DFT results

| Crystal | Symmetry | System | observed | Method | Result |
|---|---|---|---|---|---|
| VNbO4 | Cmmm | at 8 GPa | - | DFT-PBEsol | average DOS within approximately ±0.2 eV of the Fermi level 0.545 states/eV per atom; electron spin polarization in an energy window around E_F 81.50 %; maximum atom-resolved spin moment 1.429 μ_B |
| BiSbTe3 | - | freestanding sheet, ε_yy = +1.5%, other strain components zero, y in-plane and ⊥ shortest lattice vector | - | DFT-PBEsol | mean nearest-neighbour distance 3.024 angstrom; thickness between the outermost atoms 7.397 angstrom; minimum distance from Te to its nearest neighbors 2.963 angstrom; maximum first-shell bond length around tellurium 3.206 angstrom |
| Nb3Zr2C2N3 | R3m, rhombohedral | (11-20) in-plane biaxial strain of -1% | - | DFT (r2SCAN) | average DOS within approximately ±0.2 eV of the Fermi level 0.322 states/eV per atom; energy relative to the unstrained structure 4.309 meV/atom; half-trace of the in-plane stress tensor (compression negative) -5.927 GPa |
| BiAsSe2Te | R3m, rhombohedral | - | - | PBE+D3(BJ) | calculated electronic band gap 0.42 eV |
| Co2TiZrSb2 | P-4m2, tetragonal | - | - | PET-OMat-S+D3(BJ) (machine-learned potential) | G_VRH 82.19 GPa; Hill-averaged Young's modulus 207.8 GPa; elastic stiffness constant C11 254.9 GPa; elastic stiffness constant C12 111.3 GPa; elastic stiffness constant C13 75.15 GPa; elastic stiffness constant C33 288.4 GPa |
| ordered Si0.5Sn0.5 | R3m, rhombohedral | - | - | SevenNet-0 (machine-learned potential) | cell volume per atom 27.7 Å³/atom |
| BiSBr | - | sheet, -0.75% biaxial strain in its plane | - | DFT-PBE | EA 4.86 eV |
| omeiite (OsAs2) | Pnnm, orthorhombic | - | volume = 16.82 Å³/atom (diffraction) | PET-MAD-S 1.6 (machine-learned potential) | cell volume per atom 17.2 Å³/atom |
| ordered Ta0.5Nb0.5S2 | P-6m2, hexagonal | - | - | rev-vdW-DF2 | compression modulus 59 GPa |
| FeMgO2 | P4/mmm, tetragonal | - | - | DFT-PBE | total magnetic moment per atom 0.74 μB per atom |
| CSi3 | P-4m2, tetragonal | - | - | DFT-PBE | cell volume per atom 14.9 Å³/atom |
| InGa3Al2Sb6 | Cm | - | - | PET-MAD-S 1.6 (machine-learned potential) | G_VRH 25.86 GPa; Hill-averaged Young's modulus 65.72 GPa |